spinel CdY2Se4 in Fd-3m by MACE-MPA-0 (machine-learned potential) => volume 29.9 Å³/atom
orthorhombic FeCoNi2B2 in Fmm2, orthorhombic, +2.4% [010] uniaxial strain by PBEsol => density of states within about 0.2 eV of the Fermi level 0.912 states/eV per atom, spin polarisation near the Fermi level -34.65 %, largest spin moment on one atom 1.927 μB, energy relative to the unstrained cell 3.545 meV/atom, uniaxial stress, positive in tension 5.721 GPa
tetragonal WTeMo2O12 in P4, tetragonal, -2.25% biaxial (100) strain at constant perpendicular cell length by PBEsol => energy relative to the unstrained cell 14.21 meV/atom, mean in-plane stress, positive in tension -8.217 GPa
Mo3Ni2Al4 in C222 by PBEsol => density of states within about 0.2 eV of the Fermi level 0.816 states/eV per atom
trigonal ordered Cd0.5Zn0.5S in P3m1, trigonal, uniaxial ε_[0001] = -3.6%, ε⊥ = 0 by HSE06@PBE => computed smallest direct gap 2.639 eV
monoclinic AlGaSnO5 in P2/m, monoclinic by SevenNet-l3i5 (machine-learned potential) (remark: without LO-TO splitting) => highest zone-center phonon 756 cm-1
WSSe in P-3m1, P-3m1 order with 14% unlike pairs by PBE+D3(BJ) => energy relative to the P-6m2 order -2.325 meV/atom
ω-titanium, under biaxial strain of +3% in the (10-10) plane by PET-OMAD-S (machine-learned potential) => volume 17.1 Å³/atom [lab value: unstrained Ti (P63/mmc): volume = 17.66 Å³/atom (diffraction)]
LiLaSnP2 in Pmmm by PBEsol => formation energy -0.79 eV/atom
monoclinic GeSi5 in P2/m, monoclinic, pressurized to 3 GPa by Tersoff (force field) => volume 19.8 Å³/atom
Cd2Bi2S4IBr in Cm, +3.6% biaxial strain in the (001) plane by r2SCAN => longest distance from Cd to its first shell of neighbours 3.005 Å, strain normal to the (001) plane -2.971 %
MgY2NiCd in Cmmm by PET-OMat-S (machine-learned potential) => volume 23.4 Å³/atom
AuCu3-type ScIn3, -3.6% [111] uniaxial strain by PBEsol => volume 21.8 Å³/atom [lab value: unstrained ScIn3 (Pm-3m): volume = 22.18 Å³/atom (diffraction)]
trigonal Ga2NP in P3m1, trigonal by PET-OMat-S (machine-learned potential) => volume 16.1 Å³/atom
rhombohedral NiCu4 in R-3m, rhombohedral by EAM (force field) => elastic constant C44 48.42 GPa, Poisson's ratio (Hill average) 0.314, longitudinal speed of sound in a polycrystal 4.869 km/s, transverse speed of sound in a polycrystal 2.538 km/s, elastic Debye temperature 373.0 K
NbMoN2 in P-6m2, +1% biaxial strain in the (0001) plane by PBEsol => strain normal to the (0001) plane -0.645 %
tetragonal Pb2ZrHfO6 in P4mm, tetragonal by RPBE => hole mass (harmonic mean over directions) 0.617 m_e
tetragonal Hf2CN in P4/mmm, tetragonal by revTPSS => density of states within about 0.2 eV of the Fermi level 0.215 states/eV per atom, mean Fermi velocity 9.129 10⁵ m/s
rhombohedral CuAlTi2O6 in R3, rhombohedral, -2% [1-100] uniaxial strain by rigid-ion Morse (force field) (remark: without LO-TO splitting) => highest zone-center phonon 857 cm-1
orthorhombic VMnB2 in Amm2, orthorhombic by r2SCAN => magnetic moment 0.50 μB/atom
orthorhombic Ga3Sb2As in Imm2, orthorhombic by PET-MAD-S 1.6 (machine-learned potential) => elastic Debye temperature 273.4 K
orthorhombic W3ReSe6Te2 in Pmm2, orthorhombic by r2SCAN => density of states within about 0.4 eV of the Fermi level 0.214 states/eV per atom
triclinic Sn3Ge3Si6N16 in P1, triclinic, -2.25% biaxial (010) strain at constant perpendicular cell length by revTPSS => computed smallest direct gap 3.054 eV
cubic Ti3SiC4 in P-43m, cubic by PBE => computed smallest direct gap 0.702 eV